Calculated properties

With r²SCAN+rVV10, we obtain for NaRu3P3 (I4/mmm) a formation energy of -0.63 eV/atom.

With r2SCAN, we obtain for Lu2NbO5(OH) (P1) a crystal density of 7.43 g/cm³, a decomposition energy (negative if stable) of 45 meV per atom and a cohesive energy (E_coh) of 6.59 eV/atom.

Calculations on EuRhSn₂ (Cmcm) with r2SCAN yield a maximum atomic magnetic moment μ_max of 6.79 Bohr magnetons, a saturation magnetization of 0.87 T, an abs(P(E_F)) of 32 % and an energy advantage of parallel spin alignment over the best alternative arrangement of 2 meV per magnetic atom.

Calculations on Cu₂HfZrSe₄ (Fmm2) with r2SCAN yield a crystal density of 6.16 g/cm³, a decomposition energy (negative if stable) of 487 meV per atom, a cohesive energy (E_coh) of 4.43 eV/atom and a N(E_F) of 0.47 per eV per atom.

With r²SCAN+U, we obtain for Cs₂CrF₄ (C2/m) a crystal density of 4.12 g/cm³ and a decomposition energy (negative if stable) of 84 meV per atom.

With r²SCAN+D4, we obtain for Ac₂SeS₂ (P3̄m1) a magnetic moment of 0.00 μB/atom.

Calculations on CsK₂P (Fm3̄m) with r2SCAN yield a formation energy of -0.32 eV/atom.

Calculations on PrBeSi (P6₃/mmc) with PBE yield an elastic shear modulus of 73 GPa and a Young modulus of 171 GPa.

With r2SCAN, we obtain for Ca₂MnS₃ (P3̄m1) a computed bandgap of 2.06 eV.

With r²SCAN+U, we obtain for MnV₃O₆ (P1) a crystal density of 4.91 g/cm³ and a decomposition energy (negative if stable) of 34 meV per atom.

With PBE, we obtain for CuAlF6 (R32) a maximum atomic magnetic moment μ_max of 0.99 Bohr magnetons, a saturation magnetization of 0.00 T and an energy advantage of parallel spin alignment over the best alternative arrangement of -117 meV per magnetic atom.

Calculations on SnIF (Pnma) with r²SCAN+rVV10 yield a crystal density of 5.50 g/cm³, a decomposition energy (negative if stable) of 31 meV per atom and a cohesive energy (E_coh) of 3.40 eV/atom.

Calculations on RbFe₂P₂ (I4/mmm) (no spin) with r²SCAN+rVV10 yield a formation energy of -0.39 eV/atom.

With HSE06, we obtain for Li₂SrMgF₆ (P1) a formation energy of -3.50 eV/atom.

Calculations on MnPtF₆ (Fm3̄m) (transition: Néel) with r²SCAN+U fit to orders, Monte Carlo yield a Néel temperature T_N from a fit to the energies of magnetic orderings of 61 K.

With an optimally tuned hybrid with spin-orbit coupling, we obtain for MgZnTe₂ (I4̄2d) a computed bandgap of 3.22 eV.

Calculations on olivine-type LiScSiO₄ with a Pourbaix diagram (r²SCAN, with tabulated energies of ions and oxides) yield a decimal logarithm of the solubility in mol/kg at an electrode potential of 1 V and pH 13 of -2.0.

With HSE06, we obtain for CsCu₃O₂ (P6₃/mmc) a computed bandgap of 2.55 eV.

Calculations on Cu5Mn4O8 (C2/m) with r2SCAN yield a formation energy of -1.34 eV/atom.

With PBE, we obtain for K₂MnCrO₄ (I4̄) an atomic volume of 16.3 Å3/atom.

Calculations on LiAl₂SbO₆ (R3) with r2SCAN yield a formation energy of -2.55 eV/atom.

Calculations on BaLu2F8 (C2/c) with PBE0 yield an atomic volume of 15.2 Å3/atom.

Calculations on EuHfN₂ (Fd3̄m) with r2SCAN yield a maximum atomic magnetic moment μ_max of 6.45 Bohr magnetons, a saturation magnetization of 1.44 T, an abs(P(E_F)) of 79 % and an energy advantage of parallel spin alignment over the best alternative arrangement of 15 meV per magnetic atom.

Calculations on Rb₂Ce₂ZnTe₅ (Cmcm) with r²SCAN+rVV10 yield an atomic volume of 38.2 Å3/atom.

With r²SCAN+U, we obtain for CsFeF₄ (P4/mbm) an atomic volume of 16.6 Å3/atom.

Calculations on Sr₂CuCoO₄ (P4₂/mcm) with r2SCAN yield a computed smallest direct gap of 0.29 eV.

With vdW-DF3-opt2, we obtain for Sr2CdBr6 (R-3m) a formation energy of -1.69 eV/atom.

Calculations on Co₃FeO₄(OH)₄ (Cm) with r2SCAN yield a compression modulus of 183 GPa.

With r2SCAN, we obtain for La2Si2O7 (C2/m) a magnetic moment of 0.00 μB/atom.

Calculations on MnFe₃Ge₂ (P6̄2m) with r2SCAN yield a crystal density of 7.94 g/cm³, a cohesive energy (E_coh) of 4.22 eV/atom and a N(E_F) of 0.169 per eV per atom.

With r2SCAN, we obtain for LiB (P6₃/mmc) a crystal density of 1.36 g/cm³, a cohesive energy (E_coh) of 4.10 eV/atom and a N(E_F) of 0.17 per eV per atom.

Calculations on KCrBr3 (Pnma) with r2SCAN yield a computed bandgap of 0.08 eV.